Simulation summary

We ran SevenNet-0 (machine-learned potential) on tetragonal Cu4 Sc3 (I4/mmm, No. 139) (remark: without LO-TO splitting) and found that its highest Γ-point phonon frequency is 267 cm⁻¹.
When AgFeIr2 (Fm-3m) is calculated with LDA, the net magnetic moment μ is 0.84 μ_B/atom.
When orthorhombic Pd1 Si1 Ti1 (Pnma, No. 62) is calculated with r2SCAN, the a-axis lattice constant is 6.335 Å, the lattice constant b is 3.767 Å, the lattice parameter c is 7.391 Å, the ρ_calc is 6.869 g/cc, the average nearest-neighbor distance ⟨d_NN⟩ is 2.482 Å and the minimum distance from Pd to any other atom is 2.407 Å. Measurements on it find a = 6.324, b = 3.779, c = 7.394 Å (quoted from experiment, on the paper's own axes).
When orthorhombic Ag1 K1 O2 (Pmmm, No. 47) is calculated with PBEsol, the volume per atom is 15.6 Å3/atom.
We ran PET-MAD-S 1.6 (machine-learned potential) on orthorhombic ordered CdSe0.625S0.125Te0.25 (F222, No. 22) and found that its enthalpy of formation is -0.58 eV per atom.
We ran PET-OMat-S (machine-learned potential) on hexagonal Al1 Co3 Sc2 (P6_3/mmc, No. 194) (same cell size and shape as Sc2Co3In) (remark: doubtful: it relaxed to a cell whose proportions differ from the given one's by over 8%) and found that its K_0 is 83 GPa.
We ran SevenNet-l3i5 (machine-learned potential) on rhombohedral Ag1 Ni1 Si1 Sr1 (R3m, No. 160) and found that its elastic constant C44 is 23.88 GPa, its ν_H is 0.306, its polycrystalline P-wave velocity is 4.249 km s⁻¹, its polycrystalline transverse sound velocity is 2.248 km s⁻¹ and its θ_D from elastic constants is 271.7 K.
When tetragonal Ba2 F2 Hg1 Se2 (P-4m2, No. 115) is calculated with WC, the K_0 is 49 GPa.